First-principles data

Q: What does rVV10 give for C8H6F3NO (P-1) (external pressure of 3 GPa)?
A: The wavenumber of the lowest-lying optical phonon at the Brillouin zone centre (negative if imaginary) is 60.29 cm-1.

Task: estimate the DFT (PBEsol) result for InGaZnO4 (IGZO) (R3m) (biaxially strained by -3% in the (11-20) plane).
Answer: calculated smallest direct gap 1.211 eV
When unstrained InGaZnO4 (R-3m) is measured, the band gap is 3.27 eV (powder, optical gap).